First-principles data

Q: What does r²SCAN+rVV10 give for C12H4I4O2S4 (P-1)?
A: The volume is 16.6 Å³ per atom.
Measurements on C12H4I4O2S4 (P-1) find a volume of 17.76 Å³/atom (300 K, diffraction).

Q: What does r²SCAN give for La3Au2 (P4/mbm)?
A: The volume is 29.3 Å³ per atom.

Q: What does vdW-DF2 give for Ag3Cl5 (C2/m) (+2% uniaxial strain along [010])?
A: The volume is 27.0 Å³ per atom.

Q: What does r²SCAN give for ordered CdS0.8Se0.2 (I4/m) (-1% axial strain in the [001] direction)?
A: The volume is 20.8 Å³ per atom.

Q: What does PBEsol give for CaCoIn (Pnma) (at 0.5 GPa)?
A: The volume is 19.9 Å³ per atom.

Q: What does r²SCAN give for RhNiCu3Al5 (P4mm)?
A: The volume is 12.7 Å³ per atom.

Q: What does PET-OMat-S (machine-learned potential) give for RuPtAgAl (F-43m)?
A: The volume is 15.4 Å³ per atom.

Q: What does GFN1-xTB (tight binding) give for SnGe (C2/m) (-2.4% biaxial strain in the (010) plane)?
A: The volume is 18.9 Å³ per atom.